We ran LAK on Co2GeSi(001) surface (P2_1) (13.5 Å thick film) and found that its WF is 4.52 eV.
When ZrTiSi2(010) surface (Pmn2_1) (13.5 Å thick film) is calculated with PW91, the calculated energy band gap is 0.00 eV.
When a 2D sheet of SnGeS2Se2 (Pm) (2L) is calculated with r²SCAN+rVV10 (remark: doubtful), the ionisation energy is 6.44 eV.
We ran PBEsol on a tungsten dopant on a hafnium site (W_Hf) in HfZr2N3 (P-6m2) (W doping level: 16.7%) and found that its cell parameter a is 3.132 Å, its lattice parameter c is 16.29 Å, its average of the 6 shortest interatomic distances from the doping site is 2.207 Å and its atomic volume change ΔΩ/Ω_0 is -0.968 %.
We ran LDA on MgHgTe2(11-20) surface (R3m) (6.9 Å thick film) and found that its CBM depth below vacuum is 4.09 eV.
We ran PBE on InAlN2(110) surface (I-42d) (5.0 Å thick film) (remark: doubtful: it includes the strain energy of another functional's geometry) and found that its surface energy γ is 1.85 J m⁻².
When F substituting for O (site 2 of 4) in Lu2TaNbO8 (P2) (1 in 16) is calculated with r²SCAN+D3(BJ)-ATM (remark: doubtful: it includes the strain energy of another functional's geometry), the substitutional energy is 1.13 eV.
When Sc2AlN3 (P2/m) is calculated with SevenNet-l3i5 (machine-learned potential), the bulk modulus is 200 GPa.
When the (11-20) surface of Ga3AlN4 (P3m1) (6.4 Å film) is calculated with PBE, the mean distance to the closest neighbouring atom is 1.873 Å, the height difference between the highest and lowest nuclei in the film is 4.885 Å and the minimum interatomic distance is 1.798 Å.
When rocksalt HfN(001) surface (Fm-3m) (6.8 Å thick film) is calculated with PBE, the WF is 2.34 eV. When HfN (Fm-3m) is measured, the work function is 3.7 eV.
We ran PBEsol on rock-salt ZrC (Fm-3m) and found that its atomic volume is 12.7 A^3/atom. As measured, ZrC (Fm-3m) has a volume of 12.98 Å³/atom (298 K, diffraction).
We ran PBE+D3(BJ) on a germanium dopant on a gallium site (Ge_Ga) (site 2 of 5) in Ga5Al2As7 (Cm) (1 of 15 replaced) (remark: doubtful: it includes the strain energy of another functional's geometry) and found that its substitutional energy is 1.17 eV.
When FeCo2Ni(110) surface (P4/mmm) (5.2 Å thick film) is calculated with LDA (remark: doubtful: it includes the strain energy of another functional's geometry), the surface energy γ is 3.35 J m⁻².
When Ge2Si(100) surface (Pmn2_1) (5.9 Å thick hydrogen-passivated film) is calculated with RPBE (remark: doubtful: it includes the strain energy of another functional's geometry), the surface energy referenced to the bulk and molecular H2 is 0.258 J m⁻².
We ran PBE on a neutral P-on-Fe antisite in LaFe4P12 (Im-3) (34-atom cell) and found that its average outward breathing displacement of the defect's nearest neighbours is 0.169 Å and its maximum host-atom displacement is 0.173 Å.
When zincblende SiGe(110) surface (4.0 Å thick hydrogen-passivated film) is calculated with PBE, the ionisation energy is 5.04 eV.
We ran PBE on an oxygen dopant on a nitrogen site (O_N) (site 3 of 4) in Mg2GeSiN4 (Pc) (1 of 16 replaced) and found that its total spin magnetic moment of the cell is 0.999 Bohr magnetons and its maximum spin magnetic moment on a single atom is 0.283 Bohr magnetons.
We ran PBE+D3(BJ) on the (0001) surface of α-quartz SiO2 (P3221) (9.2 Å film) and found that its calculated minimum direct band gap is 3.813 eV. In experiments on bulk SiO2 (P42/mnm), the optical gap is 8.75 eV (single crystal, 290 K, optical absorption threshold).
We ran PBEsol on a neutral germanium monovacancy (V_Ge) in rutile GeO2 (P4_2/mnm) (24-atom supercell) and found that its average outward breathing displacement of the defect's nearest neighbours is 0.075 Å and its maximum host-atom displacement is 0.097 Å.
We ran PBEsol on auricupride (AuCu3) and found that its density of states N(E) averaged over approximately E_F ± 0.2 eV is 0.282 states/eV per atom.
When a boron dopant on a carbon site (B_C) in beta-K2CO3 (C2/c) (B doping level: 25%) is calculated with PBEsol, the total spin magnetic moment of the cell is 0.992 Bohr magnetons and the maximum spin magnetic moment on a single atom is 0.189 Bohr magnetons.
We ran PBEsol on the neutral fluorine interstitial (F_i) in NiO (R-3m) (28-atom supercell) and found that its maximum host-atom displacement is 1.065 Å.
We ran PBE on a neutral magnesium-on-silicon antisite (Mg_Si) in Mg2GeSiO6 (R3) (40-atom supercell, referenced to the pure elements) and found that its energy of formation is 5.55 eV.
We ran MACE-MPA-0 (machine-learned potential) on Pb4SnS5(010) surface (Immm) (11.6 Å thick film) and found that its surface energy γ is 0.10 J m⁻².